DFT results

* AlGa3Se4F4 (space group P3m1): DD-RSH-CAM theoretical energy band gap 4.4 eV
* ScNaSSe (space group R3m): r2SCAN meta-GGA theoretical energy band gap 2.0 eV
* AgLaY (space group Cmcm), on the lattice of MgLaY: DFT (PBEsol) theoretical energy band gap 0.0 eV
* SrGa2Si2 (space group P-3m1): HSE06 hybrid DFT theoretical energy band gap 0.0 eV
* Mo2CuAl (space group P4/mmm): HSE03 theoretical energy band gap 0.0 eV
* ordered AlAs0.5Sb0.5 (space group I-42d), +1.2% (001) biaxial strain: DFT (PBEsol) theoretical energy band gap 1.0 eV
* 1T-vanadium(IV) sulfide, +1.12% [11-20]/[0001] shear strain: r2SCAN meta-GGA theoretical energy band gap 0.0 eV
* magnesium titanium trioxide (MgTiO3) (space group Cmcm), lattice fixed to that of MgGeO3: HSE06 hybrid DFT theoretical energy band gap 3.4 eV [measured: unstrained MgTiO3 (geikielite, R-3): band gap = 3.7 eV]
* copper(II) metasilicate (CuSiO3) (space group Pmma), +3% axial strain along [010] at fixed cross-section: rVV10 (remark: not the ground state) theoretical energy band gap 0.5 eV [measured: unstrained CuSiO3 (dehydrated dioptase, R-3): band gap = 3.52 eV (powder, 300 K, UV-VIS reflectance)]
* cubic barium silicide, -1.2% (001) biaxial strain: r2SCAN meta-GGA (remark: doubtful: the gap is so narrow that the bands may be crossed or inverted) theoretical energy band gap 0.1 eV [measured: unstrained BaSi2 (Pnma): band gap = 1.24 eV (diffuse reflectance)]
* Cd4SnTe5 (space group R-3m): r2SCAN meta-GGA theoretical energy band gap 0.0 eV
* CaHg2Zn2S5 (space group R3m): DSH theoretical energy band gap 2.2 eV
* BaAg2Sn2 (space group I4/mmm), (100) biaxial strain, ε∥ = +1.5%, ε⊥ = 0: HSE06 hybrid DFT theoretical energy band gap 0.0 eV
* BiSbSeTe2 (space group P2/m): r2SCAN0 theoretical energy band gap 1.2 eV
* Ba2Er2O5 (space group C2/m), +0.75% biaxial strain in the (010) plane: HSE06 hybrid DFT theoretical energy band gap 4.5 eV
* In2TiCl6 (space group C2/m): DFT-LDA theoretical energy band gap 1.2 eV
* ScAl (space group P21/m): SG4 theoretical energy band gap 0.0 eV
* GaAl3N2P2 (space group P3m1), +4.5% biaxial strain in the (0001) plane: HSE06 hybrid DFT theoretical energy band gap 0.5 eV
* Hf2ZrS2Se4 (space group C2/m): HSE03 theoretical energy band gap 1.1 eV
* chalcopyrite CGSe (space group I-42d), (110) biaxial strain, ε∥ = +2.25%, ε⊥ = 0: r2SCAN meta-GGA theoretical energy band gap 0.4 eV [measured: unstrained CuGaSe2 (chalcopyrite, I-42d): band gap = 1.68 eV]
* Ag2Sb (space group C2/c): HISS theoretical energy band gap 0.0 eV
* InAl2GaAs2Sb2 (space group Pm), (010) biaxial strain, ε∥ = +1.5%, ε⊥ = 0: DFT-LDA theoretical energy band gap 0.0 eV
* KRb2TlCl6 (space group R-3): HISS theoretical energy band gap 4.5 eV
* monoclinic hafnium(IV) oxide, under uniaxial strain of +2% in the [001] direction: HSE12 theoretical energy band gap 6.2 eV [measured: unstrained HfO2 (monoclinic, P21/c): band gap = 5.7 eV]
* Ga4AlSb5 (space group I-4): HISS theoretical energy band gap 1.4 eV [measured: Al0.2Ga0.8Sb (alloy, F-43m): band gap = 0.94 eV (300 K, cast ingot, p-type 8.6e17 to 2.8e18 cm-3, optical)]
* HfTiCSb (space group P-6m2), on the lattice of HfZrCSb: HSE03+SOC theoretical energy band gap 0.0 eV
* MgZn4SSe4 (space group R3m), lattice fixed to that of CdZn4SSe4: Hartree-Fock theoretical energy band gap 9.0 eV
* MnPtAg (space group I4mm): PBEsol+SOC theoretical energy band gap 0.0 eV
* ZrNiSi (space group P63mc), lattice fixed to that of TiNiSi: DFT-LDA theoretical energy band gap 0.0 eV
* PtS (space group P42/m), -1.5% biaxial strain in the (001) plane: HSE06 hybrid DFT theoretical energy band gap 1.2 eV [measured: unstrained PtS (P42/mmc): optical gap = 0.8 eV (298 K)]
* AgSnGaF6 (space group P3): WC theoretical energy band gap 3.5 eV
* MgAcGeBr (space group R-3m): RS-DDH theoretical energy band gap 1.6 eV